Computed values

Compound & Space group & System & experiment & Functional & Remark & Result \\
\hline
ordered Ga₀.₅Al₀.₅BN₂ & Cm & - & - & GGA-PBEsol & - & longitudinal wave speed c_L in a polycrystal 10.58 km/s; v_t (polycrystal) 6.277 km/s; θ_D from the mean sound velocity 1028 K \\
ZnZrO₃ & R3c & - & - & r²SCAN & - & formation energy from the elements -2.8 eV/atom \\
CaZn₂PBr₃ & Pm & - & - & r2SCAN+rVV10 & - & computed energy gap 2.1 eV \\
ZnBr2 & P-3m1 & - & ZnBr2 (I41/acd): volume = 29.42 Å³/atom (diffraction) & BEEF-vdW & - & mean atomic volume 28 Å³/atom \\
HfFePt₂ & P4/mmm & - & - & HSE & - & magnetic moment 0.6 Bohr magnetons per atom \\
ordered Ga₀.₂Al₀.₈P₀.₄As₀.₆ & I-4m2 & +1.5% uniaxial strain along [110], other dimensions held & - & HISS & - & computed lowest direct bandgap 2.517 eV \\
Ba3La & Cmmm & - & - & GGA-PBEsol & doubtful & mean Fermi velocity ⟨v_F⟩ 2.366 10⁵ m/s \\
K₂SnWO₆ & Fm-3m & - & - & r²SCAN & doubtful & orientationally averaged effective hole mass (harmonic average) 1.424 m_e \\
Ba4PC & P2/m & - & - & GGA-PBEsol & - & average DOS within approximately ±0.2 eV of the Fermi level 0.704 states/eV per atom; arithmetic mean of the Voigt and Reuss shear moduli 4.61 GPa; modulus of elasticity (Hill average) 12.08 GPa; Hill-averaged Poisson ratio 0.310; longitudinal wave speed c_L in a polycrystal 2.085 km/s; v_t (polycrystal) 1.094 km/s \\
Y₂AuZnSi₂ & P-6m2 & - & - & vdW-DF-C09 & without LO-TO splitting & highest phonon wavenumber at q = 0 (without LO–TO splitting) 357 cm-1 \\
ordered Mg₀.₆Hg₀.₄O & Immm & - & - & r²SCAN & doubtful: two programs disagree under PBEsol & average nearest-neighbor distance 2.101 Å; unit-cell edge length b 4.172 Å; lattice constant c 17.95 Å \\
Ga3AlN4 & Amm2 & +3% uniaxial strain along [001], other dimensions held & - & GFN1-xTB (tight binding) & - & strain energy 5.119 meV per atom; uniaxial stress (tension positive) 4.152 GPa \\
NaPbIrH₆ & F-43m & - & - & GGA-PBEsol & - & lowest Γ-point phonon frequency excluding acoustic modes (imaginary reported as negative) 66.50 cm-1; direction-averaged optical dielectric constant 5.786; static refractive index n(0) averaged over directions 2.405; n_e − n_o 0.000 \\
MgIn₂SeS₃ & P1 & +3.6% uniaxial strain along [100], other dimensions held & - & MGGAC & - & computed lowest direct bandgap 2.802 eV \\
Heusler Co₂FeSi & - & -3.6% uniaxial strain along [001] & unstrained Co2FeSi (L2_1 full Heusler, Fm-3m): ordered moment = 2.6 μB (for Fe, 300 K, XMCD at L2) & OFR2 & - & average DOS within approximately ±0.2 eV of the Fermi level 0.766 states/eV per atom; mean Fermi velocity ⟨v_F⟩ 2.940 10⁵ m/s; near-E_F spin polarization -56.29 %; highest spin magnetic moment among all atomic sites 2.832 μB; strain energy 8.666 meV per atom; uniaxial stress (tension positive) -6.895 GPa \\
Mo₂CGe & R3m & - & - & GGA-PBEsol & - & bulk modulus B_0 224 GPa \\